DFT results

| Compound | Space group | Method | Result | measured |
|---|---|---|---|---|
| alpha-indium iodate | - | r²SCAN | calculated least direct gap with spin-orbit coupling 4.03 eV | - |
| Y3IrSn2 | Pnma, no. 62 | r²SCAN | states at the Fermi level 0.43 per eV per atom | - |
| ScPdCu | I4mm, no. 107 | r²SCAN | quadrupole coupling size (Pd) 65.9 MHz; highest NQR line (Pd) 19.8 MHz; field gradient Vzz (Cu) -1.74 ×10²¹ V/m²; field gradient's asymmetry (Cu) 0.00; quadrupole coupling size (Cu) 9.25 MHz; highest NQR line (Cu) 4.62 MHz | - |
| C5H8N2S | Cmcm | r²SCAN+rVV10 | volume 9.4 Å³ per atom | volume 10.11 Å³/atom (296 K, diffraction) |
| V2Ni2Rh | C2/m | r²SCAN | formation energy -0.23 eV per atom | - |
| ordered ZnSn0.5Si0.5P2 | I-4, no. 82 | r²SCAN | bulk modulus 82 GPa | - |
| Cs2Sb | Pnma, no. 62 | r²SCAN+rVV10 | energy above hull 0.0 meV/atom; cohesive energy 2.07 eV/atom; density 4.54 g/cm³; formation energy with spin-orbit coupling -0.619 eV/atom | - |
| Cs3Ce3PuSe8 | R-3m | r²SCAN+rVV10 | states at the Fermi level per eV per atom of its element (Ce 5d) 0.017; states at the Fermi level per eV per atom of its element (Ce 4f) 4.27; states at the Fermi level per eV per atom of its element (Pu 6d) 0.008; states at the Fermi level per eV per atom of its element (Pu 5f) 3.23; states at the Fermi level per eV per atom of its element (Se 4p) 0.022 | - |
| Ta2Co2Al | P4/mbm, no. 127 | r²SCAN | nearest neighbours (Ta–Co) 2.48 Å; nearest neighbours (Co–Al) 2.69 Å | - |
| YThPd2 | Amm2, no. 38 | r²SCAN | permittivity at 633 nm (ε1) -0.18; permittivity at 633 nm (ε2) 16 | - |
| Sr3Ag4Al4 | I-43m, no. 217 | r²SCAN | absorption of a small sphere in water (400 to 700 nm) 21 μm²/μm³; absorption of a small sphere in water (700 to 1350 nm) 5.3 μm²/μm³ | - |
| YPdPt4 | F-43m, no. 216 | r²SCAN | field gradient Vzz (Y) 0.00 ×10²¹ V/m²; field gradient Vzz (Pd) 0.00 ×10²¹ V/m² | - |